Calculations on Ba3C3IrN3 in No. 176 with r2SCAN yield a volume of 21.6 Å³/atom.
With r²SCAN+rVV10, we obtain for MgZnSeS in P3m1 a volume of 22.6 Å³/atom.
With r²SCAN+rVV10, we obtain for Co2InTh2 in No. 65 a volume of 21.1 Å³/atom.
Calculations on InMg3O36V16 in No. 79 with r²SCAN+U yield a volume of 11.6 Å³/atom.
In the lab, SnO (P4/nmm) shows a volume of 17.48 Å³/atom (diffraction). Calculations on SnO in Cmce with rev-vdW-DF2 yield a volume of 18.1 Å³/atom.
With r²SCAN+U, we obtain for CaV3O8 in P21/m a volume of 12.6 Å³/atom.
Calculations on Bi4InPd15 in No. 123 with r2SCAN yield a volume of 17.0 Å³/atom.
Calculations on Mg2Ag3Ga in Cmmm with r2SCAN yield a volume of 17.5 Å³/atom.
With r2SCAN, we obtain for Ga3NO3 in No. 166 a volume of 10.3 Å³/atom.
Calculations on Cd4Pd in No. 229 with r2SCAN yield a volume of 24.0 Å³/atom.
With r²SCAN+rVV10, we obtain for Y3CoO6 in Cmc21 a volume of 13.1 Å³/atom.
With HSE06+D3, we obtain for PdPS in Pbcn a volume of 17.2 Å³/atom.
Calculations on LaPtGe in I41md with PBEsol yield a volume of 22.4 Å³/atom.
Calculations on chalcopyrite AsGa2Sb with HSE06+D3 yield a volume of 24.7 Å³/atom.
With r2SCAN, we obtain for O4Rb5Y in No. 61 a volume of 24.8 Å³/atom.
When CrO4Tl2 (Pnma) is measured, the volume is 17.91 Å³/atom (diffraction). Calculations on CrO4Tl2 in No. 62 with r²SCAN+rVV10 yield a volume of 17.2 Å³/atom.
Calculations on F8SrY2 in No. 12 with r2SCAN yield a volume of 13.2 Å³/atom.
Calculations on AlDy2Ga2 in No. 12 with r2SCAN yield a volume of 21.5 Å³/atom.
With r²SCAN+rVV10, we obtain for Sc2TiO5 in Cmcm a volume of 12.4 Å³/atom.
With r²SCAN+rVV10, we obtain for Sb3Se2 in No. 166 a volume of 27.7 Å³/atom.
Calculations on SrCu2Zn9 in I41/amd with r2SCAN yield a volume of 15.5 Å³/atom.
With r²SCAN+U, we obtain for O8PbSr2V2 in No. 160 a volume of 14.2 Å³/atom.
Calculations on ErIrO4 in No. 14 with r2SCAN yield a volume of 11.9 Å³/atom.
With r²SCAN+rVV10, we obtain for LuO4W in No. 13 a volume of 11.6 Å³/atom.
With r2SCAN, we obtain for Bi4RhGe5O18 in Pm a volume of 14.8 Å³/atom.
Calculations on Ag2GeTe4Tl2 in No. 72 with r²SCAN+rVV10 yield a volume of 30.6 Å³/atom.
Calculations on BaAgO2 in P4/mmm with r2SCAN yield a volume of 16.7 Å³/atom.
With r2SCAN, we obtain for Ta8Al in R-3 a volume of 17.8 Å³/atom.
With r²SCAN+rVV10, we obtain for Pd5Se8 in No. 216 a volume of 21.8 Å³/atom.
With r2SCAN, we obtain for Zr2Ta3Ge4 in Pnma a volume of 17.4 Å³/atom.
Calculations on Fe2Si3Zr3 in No. 63 with r2SCAN yield a volume of 16.0 Å³/atom.
Experimentally, NaO3Ta (Pnma) has a volume of 11.74 Å³/atom (diffraction). Calculations on NaO3Ta in No. 63 with r²SCAN+rVV10 yield a volume of 11.7 Å³/atom.